Simulation summary

crystal, space group, system, functional, remark, highest Γ-point phonon frequency [cm-1], observed
Na2TlInCl4, P2/m, same cell size and shape as Na2TlInBr4, DFT (PBEsol), without LO-TO splitting, 140, -
Cd3Be2SeTe4, I-4m2, -, PET-OMat-S+D3(BJ) (machine-learned potential), without LO-TO splitting, 466, -
HfNbSi4C6, Cm, -, PET-MAD-S 1.6 (machine-learned potential), without LO-TO splitting, 805, -
TaB, Cmcm, -, DFT (PBEsol), without LO-TO splitting, 614, -
MoRuHg, I4mm, -, DFT (r2SCAN), without LO-TO splitting, 248, -
Nb2RuMo, Pmmm, -, DFT (PBEsol), without LO-TO splitting, 272, -
IrPt4, I4/m, "under uniaxial strain of +2% in the [110] direction, other dimensions fixed", DFT (PBEsol), without LO-TO splitting, 174, -
InAl3SbAs3, Pm, -, MACE-MPA-0 (machine-learned potential), without LO-TO splitting, 336, -
AgGa3As2Se2, P-4m2, -, DFT (PBEsol), without LO-TO splitting, 269, -
FeCd2, Cmcm, same cell size and shape as FeZn2, SevenNet-0 (machine-learned potential), without LO-TO splitting, 328, -
TiO2(B), -, "under uniaxial strain of +1% in the [010] direction, other dimensions fixed", DFT (r2SCAN), without LO-TO splitting, 841, "TiO2 (C2/m): highest zone-centre phonon = 857 cm⁻¹ (nanostructure, Raman spectroscopy)"
Mg4HgSTe4, R3m, -, DFT (r2SCAN), without LO-TO splitting, 360, -
Ba3In3Ge2SbO14, P321, -, SevenNet-l3i5+D3(BJ) (machine-learned potential), without LO-TO splitting, 748, -
MoNi3, P6_3/mmc, -, HSEsol, without LO-TO splitting, 277, -
Rb2MgCdF6, Fm-3m, +2.25% biaxial strain in the (001) plane, DFT (r2SCAN), without LO-TO splitting, 481, -
half-Heusler VFeSb, -, -, DFT (PBEsol), without LO-TO splitting, 283, -
SrMgAl3, I-4m2, -, SevenNet-0 (machine-learned potential), without LO-TO splitting, 302, -
Ca2Pd3Si, R-3m, -, MACE-MPA-0 (machine-learned potential), without LO-TO splitting, 256, -
CoTe, P63/mmc, -, DFT (PBEsol), without LO-TO splitting, 244, -
BiGaO3, R-3, -, r2SCAN+D3(BJ), without LO-TO splitting, 713, -
InGa5N4As2, P1, -, PET-OMat-S (machine-learned potential), without LO-TO splitting, 560, -
RbGaH4, F-43m, same cell size and shape as CsGaH4, DFT (r2SCAN), without LO-TO splitting, 1844, -
In2AsN, P4/mmm, -, PET-OMat-S (machine-learned potential), without LO-TO splitting, 234, -
RbNiH, Cmcm, -, DFT (r2SCAN), without LO-TO splitting, 1514, -